Computed values

| compound | space group | system | method | result | lab value |
|---|---|---|---|---|---|
| tetragonal sodium niobate | P4/mbm | - | GW (G₀W₀@PBE) | calculated smallest direct gap 3.217 eV | NaNbO3 (Pbcm): smallest direct gap = 4.45 eV (295 K, spectroscopic ellipsometry) |
| wurtzite AlN | P63mc | - | PET-MAD-S 1.6+D3(BJ) (machine-learned potential) | elastic constant C44 118.8 GPa; Poisson's ratio (Hill average) 0.236; Vickers hardness (empirical estimate) 19.21 GPa; longitudinal speed of sound in a polycrystal 10.56 km/s; transverse speed of sound in a polycrystal 6.205 km/s; elastic Debye temperature 941.1 K | C44 = 120 GPa (wurtzite, 300 K), Poisson's ratio = 0.237 (ceramic, sintered, 4-6 um grains, 1-2% voids), Vickers hardness = 1225 kgf/mm² (approximate value), longitudinal speed of sound = 10127 m/s (wurtzite), transverse speed of sound = 6.4 km/s (from the single-crystal elastic constants), Debye temperature = 1150 K (298 K) |
| SrCaGaTaO6 | I-4 | - | DFT (PBEsol) | calculated smallest direct gap 4.249 eV | - |
| Al2SeS | - | isolated sheet | PBEsol+D3(BJ) | electron affinity 4.05 eV | - |